IrGe in P2_13, cubic
functional: PBEsol
lowest q = 0 optical phonon frequency ν_opt (minus sign if imaginary): 91.60 1/cm

BiGaS4 in Cmmm, orthorhombic
functional: PBEsol+D3(BJ)
ΔHf: -0.2 eV atom⁻¹

cubic Laves phase Ir2Nd
functional: PBEsol
ΔHf: -0.7 eV atom⁻¹
experiment: formation enthalpy -202.8 kJ/mol (powder, direct synthesis calorimetry)

VLiMgO4 in Cmcm, orthorhombic
functional: HSE06
a-axis length: 5.629 Å
b lattice parameter: 8.569 Å
c: 6.215 Å
crystal density: 3.239 g cm⁻³
⟨dNN⟩: 1.783 Å
shortest V nearest-neighbour distance: 1.666 Å
experiment: a = 5.628, b = 8.612, c = 6.238 Å (293 K, diffraction, on the paper's own axes)

Fe3Cd2Si in R-3m, rhombohedral, +2.4% biaxial strain parallel to (0001)
functional: PBEsol
lowest q = 0 optical phonon frequency ν_opt (minus sign if imaginary): 117.0 1/cm

CSi3 in R3m
functional: PBEsol
lowest q = 0 optical phonon frequency ν_opt (minus sign if imaginary): 61.61 1/cm

CrNb3C4 in Pm-3m, cubic
functional: AM05
net magnetization: 0.3 μB/atom

Co7Ir in Fm-3m, cubic, at the lattice parameters of IrRh7
functional: PBEsol+DMFT
largest paramagnetic-state d-shell local moment at long times: 1.839 Bohr magnetons
largest instantaneous d-shell magnetic moment: 1.966 Bohr magnetons